First-principles data

compound & symmetry & method & lattice parameter a [angstrom] & c [angstrom] & crystal density [g/cm3] & mean distance to the closest neighbouring atom [angstrom] & measured \\
\hline
YBaCuFeO5 & P4mm & PBEsol & 3.856 & 7.544 & 6.302 & 2.059 & a = 3.871, c = 7.663 Å (powder XRD) \\